Computed values

When the (110) surface of aluminum arsenide (slab thickness = 12.0 Å) is calculated with HSE06, the theoretical band-gap energy is 1.66 eV. When bulk AlAs (F-43m) is measured, the band gap is 2.16 eV (298 K).

When a sheet of GaSe (P-6m2) (3 layers) is calculated with PBE+D3(BJ), the theoretical band-gap energy is 1.24 eV. When GaSe (trilayer, P-6m2) is measured, the band gap is 2.3 eV (few layers, film, 3 layers, scanning tunnelling spectroscopy).

When the (0001) surface of trigonal lutetium oxide (#164) (slab thickness = 11.3 Å) is calculated with HSE06@PBE, the theoretical band-gap energy is 5.82 eV. Experiment gives bulk Lu2O3 (Ia-3) a band gap of 5.5 eV.

When the (0001) surface of 4H-germanium (hydrogen-terminated film, 20.0 Å thick) is calculated with MS2, the theoretical band-gap energy is 0.28 eV.

When W3MoSe5STe2 (Pm) is calculated with HSE06@PBE, the theoretical band-gap energy is 1.17 eV.

When HfZr3O8 (C2/m) is calculated with PBE0, the theoretical band-gap energy is 6.09 eV.

We ran HSE06 on the (010) surface of ZrTiO4 (P2/c) (11.0 Å film) and found that its theoretical band-gap energy is 4.38 eV. Measurements on bulk ZrTiO4 (alloy, Pbcn) find a band gap of 3.65 eV (diffuse reflectance at room temperature).

We ran LDA on the (001) surface of pyrite-type ruthenium disulfide (#205) (slab thickness = 11.2 Å) and found that its theoretical band-gap energy is 0.87 eV. Measurements on bulk RuS2 (Pa-3) find a band gap of 1.3 eV (indirect).